First-principles data

HSE06@PBE run on hexagonal TeZn in P6_3mc, (10-10) surface plane, 11.3 Å thin film finished: theoretical band gap = 2.40 eV [experiment: TeZn (P63mc): band gap = 2.3 eV (nanostructure, micro-photoluminescence of single nanowires at room temperature)]
DFT-PBEsol run on L12 Fe3Ni in Pm-3m, (111) surface plane, 4.1 Å thin film finished: density of states within about 0.2 eV of the Fermi level = 1.145 states/eV per atom, spin polarisation near the Fermi level = -70.72 %, largest spin moment on one atom = 2.684 μB
DFT-PBEsol run on Cu2ScY in P4/mmm finished: transverse speed of sound in a polycrystal = 2.583 km/s, elastic Debye temperature = 325.9 K
GFN1-xTB (tight binding) run on Nb2S5Se3W2 in P3m1, As-on-S substitution (site 1 of 5), on 1 of 15 sublattice sites finished: density of states within about 0.4 eV of the Fermi level = 0.637 states/eV per atom
DFT (LDA) run on Ge7Si in P3m1, neutral Ge vacancy (site 3 of 7), 32-atom supercell, Si-rich conditions (remark: doubtful) finished: formation energy = 2.48 eV
DFT-PBE run on Al2AsSb in P3m1, neutral Al vacancy (next to 3 As and 1 Sb), 36-atom simulation cell finished: mean outward shift of the defect site's first shell of neighbours = -0.159 Å, largest shift of a host atom = 0.430 Å
PET-MAD-S 1.6 (machine-learned potential) run on zinc-blende AlP in F-43m finished: volume = 20.5 Å³ per atom
DFT-PBEsol run on orthorhombic PdSi, (010) surface plane, 3.5 Å thin film (remark: doubtful: it includes the strain energy of another functional's geometry) finished: surface energy = 1.45 J/m²
DFT (LDA) run on GeSb2STe3 in R3m, sheet, 1 layer finished: cleavage energy = 0.32 J/m²
HSE06@PBE run on Al3AsPSb in Cm finished: theoretical widest gap near the Fermi level = 1.517 eV, theoretical gap between filled and empty levels = 1.517 eV
DFT-PBEsol run on Ge2HfPt in Pmn2_1, (100) surface plane, 3.8 Å thin film finished: electron affinity = 4.12 eV
r2SCAN+D3(BJ)-ATM run on Pt3S2Se4 in C2/m, sheet, 2 layers finished: ionization potential = 5.57 eV